Simulation summary

trigonal Mg$_3$Zn$_3$S$_5$Se [P3m1, no. 156]
functional: PBE
formation energy: -1.09 eV/atom

rhombohedral ZrTiN$_2$ [R$\bar{3}$m, no. 166], biaxial ε$_∥$ = +1.6%, (0001) plane
functional: SCAN
DOS near E$_F$ (about ±0.2 eV): 0.385 states/eV per atom

Co2CuAl2 [I4/mmm]
functional: PBE
remark: doubtful
net spin moment: 0.46 Bohr magnetons per atom

monoclinic SnPtS$_4$ [P2/m, no. 10], biaxial ε$_∥$ = -0.75%, (001) plane
functional: MACE-MPA-0+D3(BJ) (machine-learned potential)
remark: without LO-TO splitting
ω$_{max}$(Γ): 331 cm⁻¹

4H-SiC [P6$_3$mc, no. 186], (0001) plane strained biaxially by +2.4%, remaining dimensions unchanged
functional: PBE
calculated band gap: 2.11 eV
observed: unstrained SiC (4H, P63mc): band gap 3.23 eV (approximate)

tetragonal In$_2$AlP$_3$ [I$\bar{4}$m2, no. 119]
functional: PBEsol
Debye temperature from elastic wave velocities: 342.6 K

rhombohedral PbHgSSe [R3m, no. 160]
functional: PET-OMat-S (machine-learned potential)
elastic stiffness c11: 43.63 GPa
elastic stiffness c12: 28.03 GPa
elastic stiffness c13: 21.48 GPa
elastic stiffness c33: 34.71 GPa
elastic stiffness c44: -5.58 GPa

cubic RuCuAl [F$\bar{4}$3m, no. 216], biaxial ε$_∥$ = +3%, (111) plane
functional: PET-MAD-S 1.6 (machine-learned potential)
E(ε) − E(0): 7.751 meV atom⁻¹
average in-plane stress (tensile positive): 3.847 GPa

trigonal PtSb$_2$ [P$\bar{3}$m1, no. 164]
functional: LDA
formation energy: -0.26 eV/atom
observed: PtSb2 (Pa-3): formation enthalpy -159.6 kJ/mol (powder, high-temperature direct synthesis calorimetry)

cubic TiSb [Fm$\bar{3}$m, no. 225]
functional: LDA
DOS near E$_F$ (about ±0.2 eV): 1.087 states/eV per atom
average Fermi velocity: 3.383 10⁵ m/s

trigonal Ti$_2$NbCu$_3$ [P3m1, no. 156], pressure: 15 GPa
functional: AM05
remark: doubtful: the k-mesh, or the interpolation on it, may be too coarse
DOS near E$_F$ (about ±0.2 eV): 0.943 states/eV per atom

trigonal MgCdZnTe$_3$ [P3m1, no. 156]
functional: WC
mean atomic volume: 32.3 Å^3/atom